Computed values

* rhombohedral Ge$_2$C$_3$ (space group #166): HSEsol computed smallest direct gap 1.221 eV
* B1 calcium telluride: GW (G₀W₀@PBE) computed smallest direct gap 4.121 eV
* Sc2PbHfO6 (space group Pmn21): HSE06 computed smallest direct gap 4.436 eV
* Al2AsSb (space group R3m), +3% uniaxial strain along [11-20]: GLLB-SC computed smallest direct gap 0.888 eV
* strontiofluorite (strontium fluoride), (110) biaxial strain, ε = -0.5%: WC computed smallest direct gap 7.218 eV
* GeSe (space group P63mc), at 2 GPa: r²SCAN computed smallest direct gap 1.207 eV; vs experimental value: GeSe (orthorhombic layered, Pnma) at ambient pressure: smallest direct gap = 1.21 eV (300 K, photoreflectance)
* tetragonal CdSc$_2$Te$_4$ (space group #82), under uniaxial strain of -4.5% in the [001] direction: TASK computed smallest direct gap 2.579 eV
* rhombohedral NaH$_6$SeO$_6$F (space group #146): PBEsol computed smallest direct gap 3.611 eV
* 3C-silicon carbide: PBE0@PBE computed smallest direct gap 6.397 eV; vs experimental value: smallest direct gap = 6.0 eV (cubic, 300 K)
* monoclinic ordered Ga$_{0.5}$Al$_{0.5}$P$_{0.375}$As$_{0.625}$ (space group #6): RPBE computed smallest direct gap 1.184 eV
* trigonal InGaAlSb$_3$ (space group #156): r²SCAN computed smallest direct gap 0.214 eV
* tetragonal SrZrO3 (space group I4/mcm): LDA computed smallest direct gap 3.624 eV
* cubic ZrSn$_3$C$_4$ (space group #215), under uniaxial strain of +0.5% in the [001] direction: HSE06@PBE computed smallest direct gap 3.059 eV
* SnO, sheet: r²SCAN computed smallest direct gap 3.631 eV
* AgMg2GaSe4 (space group Pmn21), +2.4% biaxial strain in the (010) plane: r²SCAN computed smallest direct gap 1.861 eV
* MgZnAl4O8 (space group F-43m): mBJ computed smallest direct gap 6.298 eV